{"formula": "Mg3Hg4Se2Te5", "sg": "R3m, No. 160", "case": "-0.8% uniaxial strain along [0001]", "xc": "r²SCAN", "energy relative to the unstrained cell [meV/atom]": 0.347, "uniaxial stress, positive in tension [GPa]": -0.418}
{"formula": "Ba2Ag2Te2Se", "sg": "C2/m, No. 12", "xc": "GGA-PBEsol", "volume [Å³/atom]": 32.4}
{"formula": "SiSSe", "sg": "P2_1/c, No. 14", "case": "-1% uniaxial strain along [001]", "xc": "LC-ωPBE", "calculated band gap [eV]": 8.83}
{"formula": "Ru2GeSi", "sg": "P2_1, No. 4", "case": "+1.2% biaxial strain in the (010) plane", "xc": "HSE06@PBE", "remark": "doubtful", "calculated band gap [eV]": 0.17, "expt.": "unstrained RuSi0.5Ge0.5 (alloy, P213): band gap = 0.2 eV (electrical transport)"}